DFT results

Ga2BAs3 in P3m1, #156, (11-20) facet, d_slab = 7.7 Å by hybrid DFT (HSE06) -> electron affinity 3.97 eV
rock-salt NbC in Fm-3m, #225, (001) facet, d_slab = 11.2 Å by DFT (PBE) -> work function 3.65 eV [experiment: NbC (Fm-3m): work function = 4.02 eV (298 K)]
Ti2ReB2 in P4/mbm, #127 by DFT (r2SCAN) -> density of states within about 0.4 eV of the Fermi level 0.270 states/eV per atom
C40 VSi2, (0001) facet, d_slab = 8.4 Å by DFT (PBEsol) -> net moment 0.21 μB per atom
rock-salt RbH in Fm-3m, #225, (110) facet, d_slab = 12.6 Å by HSE06@PBE -> calculated smallest direct gap 3.561 eV [experiment: bulk RbH (Fm-3m): optical gap = 4.91 eV (at an unstated temperature, by optical transmission)]
InGaAsBi in R3m, #160, (11-20) facet, d_slab = 8.8 Å by DFT (r2SCAN) -> surface energy 0.45 J/m²
α-Li2O, (111) facet, d_slab = 7.9 Å by DFT (PBEsol) -> mean distance to the nearest neighbour 1.976 Å, distance between the film's outermost nuclei 6.545 Å, shortest distance between two atoms 1.969 Å
B2 CsH, Va_{Cs}^{0} defect, 32-atom simulation cell, Cs-rich chemical potentials by DFT (PBE) -> defect formation energy 1.95 eV
2H-SiC in P63mc, B substituting for C, under +1.5% of biaxial strain in the (0001) plane, 1 in 18 by RPBE+D3 (remark: doubtful: it includes the strain energy of another functional's geometry) -> substitution energy 2.10 eV
ordered W0.25Mo0.75O3 in Pm, #6, N_{O} defect (site 10 of 12), doped with 8.33% nitrogen by rVV10 -> lattice constant a 3.926 Å, lattice constant b 3.743 Å, lattice constant c 14.15 Å, mean distance from the doped site to its nearest neighbour 1.845 Å, change in volume per atom 0.813 %
CoNiGeSi in P4mm by DFT (PBE) -> mean Fermi velocity 3.559 10⁵ m/s
sinoite (Si2N2O), (010) facet, d_slab = 8.3 Å by DFT (PBE) -> mean distance to the nearest neighbour 1.654 Å, distance between the film's outermost nuclei 7.002 Å, shortest distance between two atoms 1.613 Å
Hf2TiN3 in I4/mmm, #139, (001) facet, d_slab = 20.2 Å by DFT (PBEsol) -> work function 2.48 eV
PbSnS2 in R-3m, #166, (11-20) facet, d_slab = 8.4 Å by DFT (LDA) -> ionization potential 4.81 eV
MoWSi4 in Cmmm by DFT (PBEsol) -> bulk modulus 227 GPa
Na2MnCoAs2 in P-4m2, #115, N_{i}^{0} defect, pure-element reservoirs, 24-atom supercell by DFT (PBE) (remark: doubtful) -> defect formation energy 1.21 eV